Q: What does SevenNet-0 (machine-learned potential) give for LuIn2Ga (space group P4/mmm) (remark: without LO-TO splitting)?
A: The highest optical phonon frequency at Γ is 105 cm-1.

Task: estimate the PBE+D3(BJ) result for 1T-HfSe2 (space group P-3m1) (+1.2% shear strain between [11-20] and [0001]) (remark: without LO-TO splitting).
Answer: highest optical phonon frequency at Γ 220 cm-1

Q: What does MACE-MPA-0+D3(BJ) (machine-learned potential) give for Cs2RbI3 (space group I4/mmm) (uniaxial [001] strain of +3%) (remark: without LO-TO splitting)?
A: The highest optical phonon frequency at Γ is 81 cm-1.

Task: estimate the DFT-PBEsol result for Mg5Zn2O7 (space group C2/m) (+3% uniaxial strain along [010]) (remark: without LO-TO splitting).
Answer: highest optical phonon frequency at Γ 574 cm-1

Q: What does MACE-MPA-0 (machine-learned potential) give for Sn2Ge3SiN8 (space group C2/m) (remark: without LO-TO splitting)?
A: The highest optical phonon frequency at Γ is 740 cm-1.

Q: What does MACE-MPA-0 (machine-learned potential) give for HfWZr2S8 (space group C2/m) (remark: without LO-TO splitting)?
A: The highest optical phonon frequency at Γ is 327 cm-1.

Task: estimate the DFT-PBEsol result for rock-salt titanium carbide (space group Fm-3m) (remark: without LO-TO splitting).
Answer: highest optical phonon frequency at Γ 539 cm-1

Q: What does PBE+D3(BJ) give for ordered Ga0.625Al0.375Se (space group P3m1) (+2% isotropic strain within the (0001) plane) (remark: without LO-TO splitting)?
A: The highest optical phonon frequency at Γ is 402 cm-1.

Q: What does DFT-PBE give for α-Zr (space group P63/mmc) (remark: without LO-TO splitting)?
A: The highest optical phonon frequency at Γ is 149 cm-1.

Q: What does PET-OMat-S (machine-learned potential) give for CuFeSe2 (space group R-3m) (started as R-3m) (remark: without LO-TO splitting)?
A: The highest optical phonon frequency at Γ is 205 cm-1.

Task: estimate the DFT (r2SCAN) result for beta′-AgZn (remark: without LO-TO splitting).
Answer: highest optical phonon frequency at Γ 156 cm-1

Task: estimate the DFT-PBE result for ordered Zr0.5Ti0.5O2 (space group I-4m2) (remark: without LO-TO splitting).
Answer: highest optical phonon frequency at Γ 633 cm-1
In experiments on Zr0.5Ti0.5O2 (alloy, Pbcn), the highest zone-centre phonon is 799 cm⁻¹ (Raman spectroscopy).

Q: What does DFT-PBEsol give for anatase-type ZrO2 (space group I41/amd) (remark: without LO-TO splitting)?
A: The highest optical phonon frequency at Γ is 616 cm-1.
In experiments on ZrO2 (monoclinic, P21/c), the highest zone-centre phonon is 753 cm⁻¹ (powder, Raman spectroscopy).

Q: What does DFT-PBEsol give for Sc2AlN3 (space group P-3m1) (uniaxial [0001] strain of +1.6%) (remark: without LO-TO splitting)?
A: The highest optical phonon frequency at Γ is 690 cm-1.

Q: What does DFT-PBE give for CsRbSnI6 (space group F-43m) (remark: without LO-TO splitting)?
A: The highest optical phonon frequency at Γ is 150 cm-1.

Q: What does vdW-DF-cx give for TlIn2 (space group P6/mmm) (remark: doubtful: differences from other cells or methods may come from unequal k-meshes, smearings or other settings; without LO-TO splitting)?
A: The highest optical phonon frequency at Γ is 113 cm-1.

Task: estimate the DFT-PBE result for PtAs2 (platinum diarsenide) (space group Pnnm) (remark: without LO-TO splitting).
Answer: highest optical phonon frequency at Γ 271 cm-1

Task: estimate the PBE+D3(BJ) result for tetradymite-type Sb2SeTe2 (uniaxial [11-20] strain of +1.5%) (remark: without LO-TO splitting).
Answer: highest optical phonon frequency at Γ 177 cm-1
When unstrained Sb2SeTe2 (rhombohedral tetradymite-type, R-3m) is measured, the highest zone-centre phonon is 168 cm⁻¹ (300 K, polarised micro-Raman).

Task: estimate the PET-OMAD-S (machine-learned potential) result for wurtzite gallium arsenide (space group P63mc) (uniaxial [11-20] strain of +3.6%) (remark: without LO-TO splitting).
Answer: highest optical phonon frequency at Γ 250 cm-1
In the lab, GaAs (P63mc) shows a highest zone-centre phonon of 267 cm⁻¹ (nanostructure, Raman scattering at room temperature).

Q: What does MACE-MPA-0+D3(BJ) (machine-learned potential) give for ordered Sc0.875Al0.125N (space group Fmm2) (remark: without LO-TO splitting)?
A: The highest optical phonon frequency at Γ is 583 cm-1.

Q: What does DFT-PBEsol give for LiAsF6 (lithium hexafluoroarsenate) (space group R-3) (applied [11-20]–[1-100] shear of +2.25%) (remark: without LO-TO splitting)?
A: The highest optical phonon frequency at Γ is 665 cm-1.
Experimentally, unstrained LiAsF6 (R-3) has a highest zone-centre phonon of 712 cm⁻¹ (powder, infrared absorption).

Q: What does DFT-PBE give for CuAu-ordered CuInS2 (space group P-4m2) (+2% uniaxial strain along [100]) (remark: without LO-TO splitting)?
A: The highest optical phonon frequency at Γ is 285 cm-1.
As measured, unstrained CuInS2 (I-42d) has a highest zone-centre phonon of 328 cm⁻¹ (infrared spectroscopy).

Task: estimate the DFT (r2SCAN) result for C14 TaMn2 (+1.6% isotropic strain within the (0001) plane) (remark: without LO-TO splitting).
Answer: highest optical phonon frequency at Γ 285 cm-1

Q: What does r²SCAN+rVV10 give for BN (boron nitride) (space group P-6m2) (-2.4% isotropic strain within the (0001) plane) (remark: without LO-TO splitting)?
A: The highest optical phonon frequency at Γ is 1505 cm-1.
Experimentally, unstrained BN (hexagonal, AA' stacking, P63/mmc) has a highest zone-centre phonon of 1367 cm⁻¹ (infrared spectroscopy).